{"compound": "TiRu3Al2", "system": "(010) film, about 13 Å thick ({110} on the underlying cubic axes), with Ga for the outermost Al", "method": "DFT (r2SCAN)", "density of states within about 0.2 eV of the Fermi level [states/eV per atom]": 0.742}
{"compound": "AlGa4InSb6", "space_group": "Cm", "method": "HISS+SOC", "calculated band gap [eV]": 0.84}
{"compound": "Ga4Ir2Mn", "space_group": "C2/m", "method": "PET-OMat-S (machine-learned potential)", "volume [Å³ per atom]": 15.5}
{"compound": "alpha-MoO3", "system": "vanadium dopant on a Mo site, 12.5% V doping", "method": "TASK", "remark": "doubtful: the moment doesn't fit the electron count, so bands are partly filled on this k-mesh", "calculated widest gap near the Fermi level [eV]": 1.255, "calculated gap between filled and empty levels [eV]": 0.000, "observed": "undoped MoO3 (orthorhombic, Pnma): band gap = 3.03 eV (powder, UV-vis diffuse reflectance)"}
{"compound": "GaNb4C2P", "space_group": "P-6m2", "system": "Li dopant on a Ga site, 1 of 4 replaced", "method": "DFT (r2SCAN)", "substitution energy [eV]": 1.28}
{"compound": "ZnPd9Ta2", "space_group": "P4/mmm", "system": "neutral Zn antisite on the Pd site (site 2 of 4), 24-site supercell, all Δμ = 0 relative to the elemental phases", "method": "DFT (PBEsol)", "defect formation energy [eV]": 1.39}
{"compound": "Ga2HgPo4 (101) surface", "space_group": "I-42m", "system": "slab thickness = 16.5 Å", "method": "r2SCAN+SOC", "remark": "doubtful: it includes the strain energy of another functional's geometry", "surface energy [J/m²]": 0.30}
{"compound": "VAlO4", "space_group": "P2/c", "method": "PBEsol+DMFT", "largest lasting moment of a d shell in the paramagnet [μB]": 0.042, "largest instantaneous moment of a d shell [μB]": 1.440}
{"compound": "Sn3La4Sr2O2", "space_group": "I4/mmm", "system": "neutral interstitial H atom, 33-site supercell, all Δμ = 0 relative to the elemental phases", "method": "DFT (PBEsol)", "defect formation energy [eV]": -0.01}
{"compound": "AlZr3O", "space_group": "Cmcm", "system": "neutral interstitial Al, 30-site supercell, all Δμ = 0 relative to the elemental phases", "method": "hybrid DFT (HSE06)", "remark": "doubtful: it includes the strain energy of another functional's geometry", "defect formation energy [eV]": 3.54}
{"compound": "InAu4", "space_group": "C2/m", "system": "neutral Au antisite on the In site, supercell of 30 atoms, under gold-rich conditions", "method": "DFT (PBEsol)", "defect formation energy [eV]": 0.11}
{"compound": "α-PbO2-type SnO2", "space_group": "Pbcn", "system": "Li substituting for Sn, 1 in 16", "method": "DFT-LDA", "remark": "doubtful: it includes the strain energy of another functional's geometry", "substitution energy [eV]": 7.21}
{"compound": "Na2SO3", "space_group": "P-3", "system": "N substituting for O, 1 in 18", "method": "HISS", "calculated gap between filled and empty levels [eV]": 3.360, "net spin moment of the cell [μB]": 1, "largest spin moment on one atom [μB]": 0.278}
{"compound": "Ni8Ir2Fe (100) surface", "space_group": "C2/m", "system": "slab thickness = 12.3 Å", "method": "HISS", "largest spin moment on one atom [μB]": 3.334}
{"compound": "YScN2", "space_group": "R-3m", "method": "DFT (r2SCAN)", "lattice constant a [Å]": 3.326, "lattice constant c [Å]": 16.29}
{"compound": "Na5MoNO4", "space_group": "Cmcm", "system": "P substituting for N, 1 in 4", "method": "DFT-LDA", "remark": "doubtful: it includes the strain energy of another functional's geometry", "substitution energy [eV]": 1.24}
{"compound": "cubic perovskite MnTlCl3", "system": "In dopant on a Mn site, 1 of 6 replaced", "method": "hybrid DFT (HSE06)", "remark": "doubtful: the moment doesn't fit the electron count, so bands are partly filled on this k-mesh", "calculated widest gap near the Fermi level [eV]": 1.382, "calculated gap between filled and empty levels [eV]": 0.000, "net spin moment of the cell [μB]": 4.5, "largest spin moment on one atom [μB]": 4.536}
{"compound": "Rh5Pt4", "space_group": "I4/mmm", "system": "(001) surface, 5.8 Å film", "method": "hybrid DFT (HSE06)", "calculated band gap [eV]": 0.00}
{"compound": "Zr3GeSi", "space_group": "C2/m", "system": "In dopant on a Si site, 1 of 6 replaced", "method": "DFT (r2SCAN)", "density of states within about 0.4 eV of the Fermi level [states/eV per atom]": 0.702}
{"compound": "ZrSr2O4", "space_group": "Pbam", "system": "As dopant on an O site (5-fold site), 1 of 16 replaced", "method": "DFT (r2SCAN)", "remark": "doubtful", "calculated widest gap near the Fermi level [eV]": 1.188}
{"compound": "Cd2CaCs2O4", "space_group": "C2/m", "system": "As dopant on an O site (6-fold site), 1 of 12 replaced", "method": "hybrid DFT (HSE06)", "lattice constant a [Å]": 14.85, "lattice constant b [Å]": 3.876, "lattice constant c [Å]": 9.858, "mean distance from the doped site to its nearest neighbour [Å]": 2.520, "change in volume per atom [%]": 10.74}
{"compound": "BaBr2F8", "space_group": "I-4", "system": "neutral vacancy on the Ba sublattice (8-fold site), supercell size: 44 atoms", "method": "DFT (r2SCAN)", "net spin moment of the cell [μB]": 2, "largest spin moment on one atom [μB]": 0.081}
{"compound": "211 MAX phase AlHf2C (10-10) surface", "system": "slab thickness = 11.2 Å", "method": "hybrid DFT (HSE06)", "calculated band gap [eV]": 0.00}
{"compound": "Cr3Mn4", "space_group": "I4/mmm", "method": "DFT (PBEsol)", "bulk modulus [GPa]": 294}